crystal; symmetry; method; result
Y2O3; R-3; an estimate of Ce³⁺'s light (PBEsol ΔSCF and a learned potential's force constants, scaled to measurement); estimated Eem (Ce³⁺, 5d→4f) 2.39 eV
Zn3Hf3N; Fd-3m; r²SCAN; minimum site-exchange energy of two unlike atoms 3.14 eV
L10 ZnPd(110) slab; -; r2SCAN+rVV10; specific surface energy 1.81 J m⁻²
Sr2Si5N8; Pmn2_1; HSE; formation energy -1.27 eV per atom